DFT results

PBE+D3(BJ) gives Ga4Te2SeS (space group P3m1) a mean atomic volume of 26.4 Å^3/atom.
r2SCAN meta-GGA gives tin disulfide (space group I-42d) a mean atomic volume of 28.9 Å^3/atom.
r²SCAN+D3(BJ) predicts that NbMo2TaS8 (space group P-6m2) (under 1 GPa) has a mean atomic volume of 18.3 Å^3/atom.
PET-MAD-S 1.6 (machine-learned potential) gives Hf3Nb3Al2C4 (space group P-3m1) (-0.75% axial strain in the [0001] direction) a mean atomic volume of 14.2 Å^3/atom.
PET-MAD-S 1.6 (machine-learned potential) gives ordered Ga0.25In0.75N (space group P3m1) a mean atomic volume of 14.5 Å^3/atom.
PET-OMat-S (machine-learned potential) predicts that Zr5C2N3 (space group R-3m) has a mean atomic volume of 12.5 Å^3/atom.
DFT (PBEsol) predicts that LiCaGaAs2 (space group P3m1) ((0001) biaxial strain, ε = -1.2%) has a mean atomic volume of 20.4 Å^3/atom.
rigid-ion Morse (force field) gives Sr3Ti2SnO9 (space group P4/mmm) ((001) biaxial strain, ε = +3%) a mean atomic volume of 13.0 Å^3/atom.
r2SCAN meta-GGA gives Pb2NbZrO6 (space group P4/mmm) a mean atomic volume of 13.9 Å^3/atom.
DFT (PBEsol) predicts that CsCdI3 (space group Pm-3m) has a mean atomic volume of 40.9 Å^3/atom.
PET-MAD-S 1.6 (machine-learned potential) gives Nb2CN (space group Pmc2_1) (under 4.5 GPa) a mean atomic volume of 13.4 Å^3/atom.
DFT (PBEsol) gives yttrium niobate (space group P2/c) (initial space group P2/c) a mean atomic volume of 12.0 Å^3/atom. In experiments on YNbO4 (C2/c), the volume is 12.22 Å³/atom (diffraction).
DFT (PBE) predicts that ordered In0.75Al0.25Sb (space group Pm) (+1% axial strain in the [100] direction) has a mean atomic volume of 35.0 Å^3/atom.
GFN1-xTB (tight binding) gives CoNiSi4 (space group C2/m) ((001) biaxial strain, ε = +1%) a mean atomic volume of 14.3 Å^3/atom.
PET-OMat-S (machine-learned potential) gives Al2NP (space group R-3m) (+1.5% axial strain in the [1-100] direction) a mean atomic volume of 12.0 Å^3/atom.
rev-vdW-DF2 gives CoPt2NiSi4 (space group Pm) (at 6 GPa) a mean atomic volume of 13.2 Å^3/atom.
DFT (PBEsol) predicts that HfMoO5 (space group C2) (at 2 GPa) has a mean atomic volume of 11.9 Å^3/atom.
DFT (PBE) predicts that Ga3AlP2As2 (space group Amm2) has a mean atomic volume of 22.2 Å^3/atom.
r2SCAN meta-GGA gives Cd3Be3S5Se (space group P3m1) (+1% axial strain in the [0001] direction) a mean atomic volume of 20.2 Å^3/atom.
r²SCAN+D3(BJ) gives WSeTe (space group P-6m2) a mean atomic volume of 22.9 Å^3/atom.
optB88-vdW predicts that ZrWMo2S8 (space group Pmm2) (+2% axial strain in the [100] direction) has a mean atomic volume of 19.6 Å^3/atom.
PET-OMat-S (machine-learned potential) gives Al8C3Si3 (space group Cm) a mean atomic volume of 15.9 Å^3/atom.
DFT (PBE) predicts that grattarolaite (Fe3PO7) has a mean atomic volume of 12.2 Å^3/atom. Measurements on it find a volume of 11.54 Å³/atom (diffraction).
DFT (PBE) predicts that AuCuSn2 (space group P-6m2) ((0001) biaxial strain, ε = -1.6%) has a mean atomic volume of 21.1 Å^3/atom.